We ran HSE06@PBE on MgIn2S4 [P6_3mc] (+0.5% uniaxial strain along [1-100]) and found that its calculated bandgap is 1.47 eV.
We ran M06-2X on LaYO3 [R-3] (R-3 order with 56% unlike pairs) (remark: doubtful: a label or description may not fit the structure that was computed) and found that its calculated bandgap is 7.89 eV.
When Zr4SnC2Se [P-6m2] is calculated with HSE06, the calculated bandgap is 0.00 eV.
When TiSe2 [Pbcn] is calculated with HSE06, the calculated bandgap is 0.54 eV. Experiment gives TiSe2 (P-3m1) a band gap of 0.07 eV.
We ran TASK on A15 Ta3Au [Pm-3n] (+1.2% uniaxial strain along [110]) and found that its calculated bandgap is 0.00 eV. Experimentally, unstrained Ta3Au (A15, Pm-3n) has a band gap of 0 eV (a metal, no gap).
When PdSn3 [Cmce] (+1% biaxial strain in the (001) plane) is calculated with OFR2, the calculated bandgap is 0.00 eV.
We ran LDA on Ga2TeS [P4/mmm] (at 1 GPa) and found that its calculated bandgap is 0.00 eV.
We ran r²SCAN on Y2MoO6 [Aea2] (on the lattice of Bi2MoO6) and found that its calculated bandgap is 3.11 eV.